Task: estimate the DFT-HSE06 result for a 2D sheet of Sn2O3 in R-3, No. 148 (1-layer).
Answer: electron affinity 2.2 eV

Q: What does DFT-PBEsol give for ScAuZnIn in F-43m, No. 216?
A: The shear modulus (Hill average) is 29.06 GPa, the Young's modulus (Hill average) is 79.61 GPa, the elastic constant C11 is 116.4 GPa, the elastic constant C12 is 94.87 GPa, the elastic constant C44 is 54.94 GPa and the Poisson's ratio (Hill average) is 0.370.

Task: estimate the HSE12 result for BaPdP in I4_1md, No. 109.
Answer: density of states within about 0.2 eV of the Fermi level 0.431 states/eV per atom

Task: estimate the DFT-r2SCAN result for In2O3 in C2/m, No. 12.
Answer: hole mass (harmonic mean over directions) 1.224 m_e

Q: What does DFT-r2SCAN give for the (001) Rh6Zn5B surface in Immm, No. 71 (6.1-Å-thick slab)?
A: The density of states within about 0.2 eV of the Fermi level is 0.802 states/eV per atom.

Task: estimate the DFT-r2SCAN result for hexagonal TaSi2.
Answer: lattice constant a 4.780 Å and lattice constant c 6.554 Å
Measurements on it find a = 4.771, c = 6.551 Å (CrSi2 type).

Q: What does optB88-vdW give for the (110) WAu surface in Pm-3m, No. 221 (9.0-Å-thick slab) (remark: doubtful: it includes the strain energy of another functional's geometry)?
A: The surface energy is 0.8 J/m².

Task: estimate the DFT-r2SCAN result for ordered Cd0.8Hg0.2Se in I-4m2, No. 119.
Answer: volume 29 Å³ per atom

Task: estimate the DFT-PBEsol result for Zr substituting for Y (6-fold site) in Y7FeI12 in R-3 (1 in 14).
Answer: density of states within about 0.4 eV of the Fermi level 0.483 states/eV per atom, spin polarisation near the Fermi level -26.85 %, net spin moment of the cell 1.002 μB and largest spin moment on one atom 1.041 μB

Task: estimate the r2SCAN+SOC result for WHg2TlF6 in Immm, No. 71.
Answer: volume 22 Å³ per atom

Task: estimate the DFT-r2SCAN result for the (101) CaTaGe surface in P4/nmm, No. 129 (3.6-Å-thick slab).
Answer: density of states within about 0.2 eV of the Fermi level 0.833 states/eV per atom

Task: estimate the DFT-r2SCAN result for a zinc-for-indium substitution (ZnIn) in Mg9InSn2 in P4/mmm, No. 123 (sublattice concentration 1/4).
Answer: density of states within about 0.4 eV of the Fermi level 0.358 states/eV per atom

Task: estimate the HSEsol result for the (001) ZrPtGe surface in Pnma, No. 62 (7.7-Å-thick slab).
Answer: density of states within about 0.2 eV of the Fermi level 0.419 states/eV per atom

Task: estimate the DFT-HSE06 result for a cadmium-for-aluminum substitution (CdAl) in FeSi-type PdAl (sublattice concentration 1/16).
Answer: substitution energy 1.7 eV

Q: What does WC give for LiMgN in F-43m, No. 216?
A: The formation energy is -0.8 eV per atom.

Task: estimate the r2SCAN+rVV10 result for a sheet of ZrSe2 in P63mc (2 layers).
Answer: computed smallest direct gap 1.374 eV
When bulk ZrSe2 (P-3m1) is measured, the smallest direct gap is 1.61 eV.

Task: estimate the PBEsol+DMFT result for the (11-20) surface of FeNi6 in R-3 (9.8 Å film).
Answer: computed band gap 0.0 eV

Q: What does r2SCAN+D3(BJ) give for a 2D sheet of Zr3S2Se4 in C2/m, No. 12 (1-layer)?
A: The electron affinity is 5.2 eV.

Task: estimate the DFT-PBEsol result for the (001) LaNiAu2 surface in Cmcm, No. 63 (11.2-Å-thick slab).
Answer: density of states within about 0.2 eV of the Fermi level 0.449 states/eV per atom

Task: estimate the DFT-r2SCAN result for Sr3Ca3Zn4Ga2 in P3m1, No. 156.
Answer: density of states within about 0.4 eV of the Fermi level 0.581 states/eV per atom and energy of mixing from Ca3Zn2Ga and Sr3Zn2Ga in the P-3m1 structure 13.71 meV/atom

Q: What does DFT-r2SCAN give for the (11-20) SrPdTe surface in P-6m2, No. 187 (6.9-Å-thick slab)?
A: The computed band gap is 0.7 eV.

Q: What does BEEF-vdW give for Ti2TaNbC4 in R-3m, No. 166?
A: The density of states within about 0.4 eV of the Fermi level is 0.310 states/eV per atom.

Task: estimate the DFT-HSE06 result for the (010) surface of La8AgGa2 in C2/m (7.7 Å film).
Answer: work function 3.0 eV

Q: What does DFT-HSE06 give for a selenium-for-chlorine substitution (SeCl) in matlockite-type GdOCl (sublattice concentration 1/8)?
A: The computed widest gap near the Fermi level is 3.678 eV, the computed gap between filled and empty levels is 1.421 eV, the net spin moment of the cell is 57 μB and the largest spin moment on one atom is 6.935 μB.